WMo3S4Te4 [Pm], under biaxial strain of +0.5% in the (001) plane by PBE+D3(BJ) → volume 21 A^3/atom
Ti2MoCN2 [P-3m1] by WC (remark: doubtful: it includes the strain energy of another functional's geometry) → enthalpy of formation -1.4 eV atom⁻¹
zinc telluride (ZnTe) [F-43m] by PBEsol → polycrystalline Poisson's ratio ν (Hill average) 0.292, polycrystalline longitudinal elastic wave velocity v_l 3.801 km/s, polycrystalline transverse sound velocity 2.060 km/s, Debye characteristic temperature from elastic data 225.4 K [experimental value: Poisson's ratio = 0.3 (isotropic average of measured elastic constants), longitudinal speed of sound = 3.8 km/s (298 K), Debye temperature = 225.3 K (from elastic constants, ultrasonic elastic constants at low temperature)]
Ga2Al2PAs3 [P-4m2], -0.5% biaxial strain in the (001) plane by GFN1-xTB (tight binding) → volume 22 A^3/atom
Ru3Ge [Pm-3m], lattice parameters set to Fe3Ge values by PW91 → density of electronic states g(E) within roughly 0.2 eV on either side of the Fermi level 1.369 states/eV per atom, mean Fermi velocity ⟨v_F⟩ 3.110 10⁵ m/s
SrMgSe2 [R-3m], under biaxial strain of -0.75% in the (0001) plane by PBEsol → minimum optical phonon frequency ω_min at the Γ point (imaginary modes negative) 117.0 1/cm
iron monoselenide (FeSe), isolated sheet, in-plane strain: -1.6%, biaxial by WC (remark: doubtful) → density of electronic states g(E) within roughly 0.2 eV on either side of the Fermi level 0.733 states/eV per atom
LaYSc2O6 [Pm] by revPBE → computed VBM–CBM gap 3.4 eV
SnSiC2 [P63mc] by PET-OMat-S (machine-learned potential) → bulk modulus B 157 GPa
Mn2PtO6 [P4_2/mnm] by r2SCAN → magnetic moment 0.7 μ_B/atom
Ag3Bi [Pm-3m] by PBE → density of electronic states g(E) within roughly 0.2 eV on either side of the Fermi level 0.308 states/eV per atom
Ti3NbN4 [P4/mmm], +2.4% [110] uniaxial strain, lateral dimensions fixed by GFN1-xTB (tight binding) → energy relative to the unstrained structure 6.793 meV per atom, applied uniaxial stress (σ > 0 for tension) 9.045 GPa
beta-stannous selenide, under biaxial strain of -1% in the (010) plane by LDA → volume 25 A^3/atom [experimental value: unstrained SnSe (Fm-3m): volume = 27.27 Å³/atom (diffraction)]
SnSiWO6 [R3], +1.5% [0001] uniaxial strain, lateral dimensions fixed by PBE → mean nearest-neighbor separation 1.862 Å, d_min(O–first shell) 1.804 Å, distance from O to its farthest first-shell neighbor 1.873 Å
antifluorite dipotassium selenide [Fm-3m], under biaxial strain of -1.5% in the (001) plane by PBEsol → volume 36 A^3/atom [experimental value: unstrained K2Se (Fm-3m): volume = 37.69 Å³/atom (diffraction)]
Rb3Cl2Br [P-3m1] by PBEsol → average high-frequency dielectric constant 2.701, static refractive index n(0) averaged over directions 1.643, optical anisotropy Δn (n_e − n_o) 0.000
Mo [Im-3m] by PBEsol → density of electronic states g(E) within roughly 0.2 eV on either side of the Fermi level 0.622 states/eV per atom, mean Fermi velocity ⟨v_F⟩ 8.043 10⁵ m/s, free-carrier plasma energy averaged over all directions 8.841 eV, ρ × λ (directional average) 5.840 10⁻¹⁶ Ω m² [experimental value: plasma energy = 5.78 eV (from infrared Drude fit, optical); Mo (Im-3m): product of resistivity and mean free path = 6.2 10⁻¹⁶ Ω m² (film, 295 K, by Fuchs' model, Fuchs-Sondheimer fit of resistivity against thickness)]
GeSiC2 [P-4m2], under biaxial strain of -2.25% in the (001) plane by PBE → m_h* (harmonic average over directions) 0.414 m0, energy relative to the unstrained structure 14.25 meV per atom, average of the two in-plane principal stresses (tension taken as positive) -9.302 GPa
NaBaZrBiO6 [P4/nmm], -1.5% uniaxial strain along [110] by PBE → computed VBM–CBM gap 1.3 eV
LiNaTa2O6 [P4/mmm] by SevenNet-l3i5+D3(BJ) (machine-learned potential) → enthalpy of formation -2.6 eV atom⁻¹
CsCl-type thallium monobromide by PBEsol → computed VBM–CBM gap 1.6 eV [experimental value: band gap = 2.68 eV (CsCl type, indirect)]
Sc3In2AlN6 [C2/m] by PBE → volume 12 A^3/atom
Ge2Si [P3m1], uniaxially strained by +1% along [11-20] by GFN1-xTB (tight binding) → volume 24 A^3/atom
Pb2TlNbO6 [Amm2] by PBE (remark: doubtful: it includes the strain energy of another functional's geometry) → enthalpy of formation -1.5 eV atom⁻¹
Sn3Ge3Si2 [P3m1] by LDA (remark: doubtful) → arithmetic mean of the Voigt and Reuss shear moduli 36.22 GPa, E_VRH 90.33 GPa, C11 103.6 GPa, C12 39.63 GPa, C13 26.48 GPa, C33 145.2 GPa
high tridymite (silicon(IV) oxide), +1.6% (10-10) biaxial strain, out-of-plane dimension fixed by PET-MAD-S 1.6 (machine-learned potential) → energy relative to the unstrained structure 8.735 meV per atom, average of the two in-plane principal stresses (tension taken as positive) 5.024 GPa
WMoS4 [P-6m2], under biaxial strain of +3% in the (0001) plane by PET-OMAD-S+D3(BJ) (machine-learned potential) → volume 17 A^3/atom
InBP2 [P3m1], +2% uniaxial strain along [0001] by revPBE → density of electronic states g(E) within roughly 0.2 eV on either side of the Fermi level 0.124 states/eV per atom, energy relative to the unstrained structure 5.281 meV per atom, applied uniaxial stress (σ > 0 for tension) 3.907 GPa
Pt4Se5Te3 [P3m1], uniaxially strained by +3% along [1-100] by PBE+D3(BJ) → avg. transverse strain ε_T -1.087 %
LiBi [P4/mmm], under 4 GPa pressure by r2SCAN (remark: doubtful; without LO-TO splitting) → highest optical phonon frequency at Γ 296 1/cm
AuNiSn2 [P-31m] by LAK (remark: doubtful: it includes the strain energy of another functional's geometry) → enthalpy of formation 0.1 eV atom⁻¹
BaSr2CrO5 [I4/mcm] by PBE+U → magnetic moment 0.2 μ_B/atom